Computed values

We ran PET-OMat-S (machine-learned potential) on YNbN2S (space group P-6m2) and found that its average volume per atom is 15 Å³/atom.

We ran DFT (LDA) on HfS$_2$ (space group P6$_3$/mmc, #194) and found that its average volume per atom is 20 Å³/atom.

We ran PET-OMAD-S (machine-learned potential) on AlAu (space group P2$_1$/m, #11) and found that its average volume per atom is 17 Å³/atom.

Experimentally, V3B4 (Immm) has a volume of 8.62 Å³/atom (295 K, diffraction). We ran DFT-PBEsol on V$_3$B$_4$ (space group Immm, #71) and found that its average volume per atom is 8 Å³/atom.

When VNb$_2$HfO$_8$ (space group Pmmm, #47) is calculated with DFT-PBEsol, the average volume per atom is 11 Å³/atom.

When CoNi (space group R-3m) is calculated with optB88-vdW, the average volume per atom is 11 Å³/atom.

When HfTiN2BrCl (space group Pm) is calculated with optB88-vdW, the average volume per atom is 19 Å³/atom.

We ran MACE-MPA-0 (machine-learned potential) on GaInS$_3$ (space group Cm, #8) and found that its average volume per atom is 25 Å³/atom.

We ran DFT (LDA) on MgAg2GeTe4 (space group C2) and found that its average volume per atom is 30 Å³/atom.

When HfMgO$_3$ (space group R3c, #161) is calculated with SevenNet-l3i5 (machine-learned potential), the average volume per atom is 12 Å³/atom.

As measured, SrS (Fm-3m) has a volume of 27.27 Å³/atom (diffraction). We ran PET-OMAD-S (machine-learned potential) on rock-salt SrS (space group Fm-3m) and found that its average volume per atom is 27 Å³/atom.

When V2Mn2O7 (C2/m) is measured, the volume is 12.85 Å³/atom (diffraction). We ran MACE-MPA-0 (machine-learned potential) on thortveitite-type V$_2$Mn$_2$O$_7$ and found that its average volume per atom is 14 Å³/atom.